Simulation summary

Formula & Symmetry & Case & expt. & Functional & Remark & Result \\
\hline
orthorhombic K$_2$NaAlAs$_2$ & Ibam, No. 72 & - & - & PBE & - & elastic shear modulus 14.4 GPa; E-modulus 35 GPa \\
triclinic Na$_9$Ir$_2$O$_9$ & P-1, No. 2 & - & - & r2SCAN & - & ρ 4.53 g/cm3; E$_{coh}$ 3.81 eV per atom \\
tetragonal KCaAs & P4/nmm, No. 129 & - & - & HSE06 & - & formation energy -0.9 eV per atom \\
Tl2CuCoFeS4 & P4222 & - & - & HSE06+D3 & - & formation energy -0.6 eV per atom \\
LiMn2SbO6 & P312 & - & - & r2SCAN & - & formation energy -1.9 eV per atom \\
orthorhombic U$_2$O$_5$ & Cmcm, No. 63 & - & - & r²SCAN+U & - & elastic shear modulus 56.5 GPa; E-modulus 153 GPa \\
corundum-type Ti$_2$O$_3$ & R-3c, No. 167 & - & volume = 10.53 Å³/atom (diffraction) & r²SCAN+rVV10 & - & average volume per atom 10 Å³ per atom \\
NiTi2S4 & Pm & - & - & r2SCAN & - & ρ 3.91 g/cm3; E$_{coh}$ 4.90 eV per atom; density of states at the Fermi level 0.262 per eV per atom \\
SrGeF6 & R-3 & - & - & HSE06 & - & magnetization M 0.0 μB per atom \\
Ba3Pb2O7 & I4/mmm & - & - & r2SCAN & - & formation energy -2.1 eV per atom \\
orthorhombic NaMnO$_2$ & Cmcm, No. 63 & - & - & r²SCAN+U & - & magnetization M 0.0 μB per atom \\
cubic CoScTe & F-43m, No. 216 & - & - & r²SCAN+rVV10 & - & average volume per atom 18 Å³ per atom \\
tetragonal NH$_4$NiCl$_3$ & I4/mcm, No. 140 & - & - & r2SCAN & - & average volume per atom 13 Å³ per atom \\
cubic perovskite CsHgF$_3$ & Pm-3m, No. 221 & - & - & r2SCAN & - & ρ 6.72 g/cm3; energy relative to competing phases -32 meV/atom; E$_{coh}$ 2.96 eV per atom \\
hexagonal Mn$_3$Ge & P6$_3$/mmc, No. 194 & - & - & r2SCAN & - & average volume per atom 14 Å³ per atom \\
orthorhombic Sr$_2$Co$_2$O$_5$ & Pmc2$_1$, No. 26 & - & - & a study of an altermagnet's splitting in HSE06 (with r²SCAN+U's k-mesh correction) & from a coarse k-mesh & HSE06-calculated average altermagnetic (AM) splitting of opposite-spin bands 0.014 eV \\
monoclinic NaGe$_2$VO$_6$ & C2/c, No. 15 & - & - & r²SCAN+U & - & magnetization M 0.0 μB per atom \\
monoclinic LiCr$_2$F$_6$ & Pc, No. 7 & - & - & r²SCAN+U & - & formation energy -3.0 eV per atom \\
tetragonal BiCdO$_2$I & I4mm, No. 107 & - & - & r2SCAN & - & formation energy -1.1 eV per atom \\
NaMgF3 & Pnma & - & density = 3.06 g/cm³ (neighborite, calculated from lattice constants, X-ray cell) & r2SCAN & - & ρ 3.12 g/cm3; energy relative to competing phases -24 meV/atom; E$_{coh}$ 4.60 eV per atom \\
orthorhombic MnVO$_3$ & Cmcm, No. 63 & - & - & r²SCAN+U & - & ρ 3.45 g/cm3 \\
monoclinic AgMnTeO$_6$ & C2, No. 5 & - & - & PBE & - & magnetization M 0.2 μB per atom \\
rhombohedral NaVBr$_3$ & R3c, No. 161 & - & - & r²SCAN+U+rVV10 & - & largest local moment 2.61 μ_B; volume magnetization μ$_{0M}$ 0.27 T; energy of the lowest non-ferromagnetic order relative to the ferromagnetic state 0.9 meV per magnetic atom \\
tetragonal Cu$_2$CdSnTe$_4$ & I-42m, No. 121 & - & density = 6.127 g/cm³ (stannite, 300 K, X-ray) & r2SCAN & - & ρ 5.96 g/cm3; E$_{coh}$ 2.92 eV per atom \\
hexagonal Ti$_5$RhSb$_3$ & P6$_3$/mcm, No. 193 & - & - & r2SCAN & - & ρ 7.29 g/cm3; energy relative to competing phases 89 meV/atom; E$_{coh}$ 4.64 eV per atom; density of states at the Fermi level 0.90 per eV per atom \\
monoclinic Cr$_2$OF$_3$ & C2, No. 5 & - & - & r²SCAN+U & - & average volume per atom 12 Å³ per atom \\
orthorhombic Ca$_2$BN$_2$Cl & Pnma, No. 62 & - & band gap = 3.99 eV (powder, diffuse reflectance) & r2SCAN & - & calculated bandgap energy 3.9 eV \\
trigonal BaBe$_2$Sb$_2$ & P-3m1, No. 164 & - & - & r2SCAN & - & ρ 5.20 g/cm3; energy relative to competing phases 136 meV/atom; E$_{coh}$ 3.35 eV per atom \\
tetragonal LiLa(CN$_2$)$_2$ & I4/mcm, No. 140 & - & - & r2SCAN & - & ε$_s$ 14 \\
tetragonal VFeNi$_2$ & P4/mmm, No. 123 & double counting: fixed, kelvin: 600 & - & PBEsol+DMFT at 600 K with a fixed double counting, paramagnetic & - & DMFT gap in the paramagnetic phase 0.0 eV; effective mass enhancement from dynamical mean-field theory 1.7; electronic specific heat coefficient γ per formula unit from dynamical mean-field theory 24.7 mJ/(mol K²); max. long-lived local moment m$_z$ (DMFT, PM phase) 0.8 μ_B; largest instantaneous local magnetic moment along one axis from DMFT 1.95 μ_B \\
orthorhombic NaYAu$_2$ & Cmcm, No. 63 & - & - & PBE & - & ρ 9.11 g/cm3; E$_{coh}$ 3.44 eV per atom; density of states at the Fermi level 0.48 per eV per atom \\
Ra2NiPoO6 & R-3m & - & - & r²SCAN+U & - & average volume per atom 15 Å³ per atom \\